- Al2Ba3Si2 (space group No. 71), (001) biaxial strain, ε = -0.5%: DFT-r2SCAN lattice parameter a 4.284 angstrom, b 5.115 angstrom, lattice constant c 20.02 angstrom, density 3.952 g/cm³, mean nearest-neighbour distance 2.960 angstrom, minimum first-shell distance around Al 2.538 angstrom [measured: Al2Ba3Si2 (Immm): a = 4.204, b = 5.081, c = 19.57 Å (diffraction, on the paper's own axes)]
- NbWTe4, 2D slab, +4% in-plane biaxial strain: DFT-PBE electronic DOS in a window of about ±0.2 eV centered on the Fermi energy 0.640 states/eV per atom
- Pb2ScSbO6 (space group No. 44), (100) biaxial strain, ε = -1.6%: DFT-PBE maximum first-shell bond length around antimony 2.025 angstrom, strain perpendicular to the (100) plane 1.011 %
- AlRbSiO4 (space group No. 173): DFT-r2SCAN (remark: doubtful) hole eff. mass (directional harmonic avg.) 1.908 m_e
- Ni2AsSb (space group P-6m2), -1.5% uniaxial strain along [11-20]: MACE-MPA-0 (machine-learned potential) strain energy Es 1.385 meV atom⁻¹, σ (uniaxial, tension positive) -1.825 GPa
- ordered Zn0.5Hg0.5La2Se4 (space group No. 82): DFT-PBE mean atomic volume 32.4 Å³/atom
- NbSbBr (space group No. 156), biaxially strained by +1% in the (0001) plane, cell otherwise fixed: vdW-DF-cx electronic DOS in a window of about ±0.2 eV centered on the Fermi energy 0.800 states/eV per atom, Fermi-surface average of vF 3.189 10⁵ m/s, strain energy Es 2.612 meV atom⁻¹, ⟨σ∥⟩ (tension positive) 1.477 GPa
- Ga3P2As (space group No. 156): PBE0@PBE calculated band-gap energy 2.72 eV
- C15 PbAu2: DFT-PBEsol (remark: without LO-TO splitting) highest phonon wavenumber at q = 0 (without LO–TO splitting) 187 cm⁻¹
- YScAlN3 (space group P3m1): DFT-r2SCAN lowest ω_opt(Γ) (< 0 if imaginary) 145.9 cm⁻¹, direction-averaged optical dielectric constant 8.063
- Pb3Na (space group No. 123), (110) biaxial strain, ε = -1.5%: DFT-PBEsol (remark: doubtful) electronic DOS in a window of about ±0.2 eV centered on the Fermi energy 0.509 states/eV per atom, Fermi-surface average of vF 5.486 10⁵ m/s, strain energy Es 1.761 meV atom⁻¹
- scacchite (MnCl2) (space group No. 166): PBE+D2 (remark: not the ground state) maximum spin magnetic moment on a single atom 4.369 μB
- VCdO3 (space group No. 63): vdW-DF net magnetization 0.20 μB per atom [measured: VCdO3 (Pnma): net moment = 0.2 μB/atom (roughly, at 2 K, by SQUID magnetometry, on a polycrystal)]
- Mg4Ag3Au (space group Im-3m), -2.25% biaxial strain in the (001) plane: MACE-MPA-0 (machine-learned potential) strain energy Es 2.652 meV atom⁻¹, ⟨σ∥⟩ (tension positive) -1.004 GPa
- PtCu2Ti (space group F-43m): SevenNet-0 (machine-learned potential) mean atomic volume 13.9 Å³/atom
- rhombohedral Al4C3: DFT-PBE E_f -0.14 eV atom⁻¹ [measured: formation enthalpy = -208.8 kJ/mol (298.15 K)]
- In (space group I41/amd): DFT-PBE electronic DOS in a window of about ±0.2 eV centered on the Fermi energy 0.570 states/eV per atom
- HfZr2N3 (space group No. 71): DFT-PBE (remark: doubtful: it includes the strain energy of another functional's geometry) E_f -1.93 eV atom⁻¹
- hcp Co: DFT-PBE electronic DOS in a window of about ±0.2 eV centered on the Fermi energy 0.839 states/eV per atom, spin polarisation near the Fermi level -62.18 %, maximum spin magnetic moment on a single atom 1.656 μB [measured: ordered moment = 1.71 μB (powder, for Co)]
- ordered Cd0.5Zn0.5SnO3 (space group No. 146), R3 site ordering, fraction of unlike pairs = 50%: MACE-MPA-0 (machine-learned potential) E_f -1.57 eV atom⁻¹
- AlN (space group No. 194): DFT (LDA) E_f -1.43 eV atom⁻¹ [measured: AlN (P63mc): formation enthalpy = -76.1 kcal/mol (298 K, dissociation pressure)]
- Mn2BaSb2O8 (space group No. 148): PBE+U net magnetization 0.00 μB per atom
- AuAgO (space group No. 67): DFT-r2SCAN hole eff. mass (directional harmonic avg.) 0.393 m_e
- Al2YInN4 (space group No. 111): rev-vdW-DF2 hole eff. mass (directional harmonic avg.) 1.366 m_e, arithmetic mean of the Voigt and Reuss shear moduli 54.62 GPa, polycrystalline Young's modulus (Hill) 145.8 GPa, C11 188.4 GPa, C12 122.9 GPa
- VNaO2 (space group No. 12): LDA+U net magnetization 0.00 μB per atom
- alpha-Mg, pressurized to 3 GPa: DFT-PBE (remark: doubtful) electronic DOS in a window of about ±0.2 eV centered on the Fermi energy 0.348 states/eV per atom
- CaTaNb2O6 (space group Amm2): CHGNet 0.3.0 (machine-learned potential) mean atomic volume 12.1 Å³/atom
- ZnGeN2 (space group No. 156): PET-OMat-S (machine-learned potential) mean atomic volume 12.0 Å³/atom [measured: ZnGeN2 (Pna21): volume = 11.40 Å³/atom (diffraction)]
- CrCl3 (space group No. 148), using the CrBr3 cell parameters: rVV10 mean nearest-neighbour distance 2.415 angstrom, Cl-site bond length averaged over the 2 nearest neighbours 2.415 angstrom
- AlMn2SmAs (space group No. 107): SevenNet-0 (machine-learned potential) C44 36.70 GPa, Poisson's ratio νH in the Hill approximation 0.355
- PbGeSSe (space group No. 6), (001) biaxial strain, ε = -1.2%: PBE0 calculated minimum direct energy gap 1.800 eV
- Si2COS (space group No. 9): SevenNet-l3i5+D3(BJ) (machine-learned potential) mean atomic volume 15.7 Å³/atom